1. Mo2Ru3Ag2Rh in Amm2: DFT-PBEsol mean atomic volume 14.5 Å³ per atom
2. selenious anhydride in #43: TM mean atomic volume 13.5 Å³ per atom; vs expt.: SeO2 (P42/mbc): volume = 14.65 Å³/atom (173 K, diffraction)
3. Ta₇Cr in #65: DFT (r2SCAN) mean atomic volume 17.3 Å³ per atom
4. Ta₂WRu in #216: AM05 mean atomic volume 15.9 Å³ per atom
5. Ga₅PAsSb₃ in #160, +1% uniaxial strain along [11-20]: PET-OMat-S (machine-learned potential) mean atomic volume 27.0 Å³ per atom
6. SnGe2C in R3m, +1% biaxial strain in the (0001) plane: DFT (r2SCAN) mean atomic volume 19.7 Å³ per atom
7. TaV₂C₂ in #71: DFT (r2SCAN) mean atomic volume 11.4 Å³ per atom
8. Ag4TeSe5 in I4/m: DFT-PBEsol mean atomic volume 20.9 Å³ per atom
9. Ga₂Al₃As₃Sb₂ in #44, +1.5% biaxial strain in the (001) plane: MACE-MPA-0+D3(BJ) (machine-learned potential) mean atomic volume 25.3 Å³ per atom
10. HgZnSeTe in #160: mBEEF mean atomic volume 29.0 Å³ per atom
11. MgZnO₂ in #115, -4.5% biaxial strain in the (001) plane: rigid-ion Morse (force field) mean atomic volume 11.6 Å³ per atom
12. NbWMo₂ in #216: mBEEF mean atomic volume 15.8 Å³ per atom
13. HgBe2S2Te in P3m1: DFT-PBEsol mean atomic volume 19.7 Å³ per atom
14. YGa2 in P6/mmm: hybrid DFT (HSE06) mean atomic volume 21.0 Å³ per atom; vs expt.: volume = 21.10 Å³/atom (diffraction)
15. Heusler TaNi₂Ga: hybrid DFT (HSE06) mean atomic volume 13.0 Å³ per atom; vs expt.: volume = 13.05 Å³/atom (diffraction)
16. YCoIrGe₂ in #119: r²SCAN-L mean atomic volume 16.8 Å³ per atom
17. CsKPdI₃Cl in #6: DFT-PBEsol mean atomic volume 40.8 Å³ per atom
18. CdHg2STe2 in C222: DFT (r2SCAN) mean atomic volume 28.7 Å³ per atom
19. NbZr₃C₄ in #47: DFT-PBEsol mean atomic volume 12.2 Å³ per atom
20. AlB₂P₂Sb in #156: DFT-PBEsol mean atomic volume 16.6 Å³ per atom
21. Zn₄As₂IBr in #82, +0.8% biaxial strain in the (100) plane: DFT (r2SCAN) mean atomic volume 26.3 Å³ per atom
22. AgCuBi₂Se₄ in #82, at 4 GPa: DFT-PBEsol mean atomic volume 27.0 Å³ per atom
23. MoPt₂Au₂ in #164, -1% uniaxial strain along [1-100]: HISS mean atomic volume 15.9 Å³ per atom
24. InGaO₃ in #36, -1.5% uniaxial strain along [100]: HSE06+D3(BJ) mean atomic volume 12.2 Å³ per atom; vs expt.: unstrained InGaO3 (P63/mmc): volume = 11.42 Å³/atom (diffraction)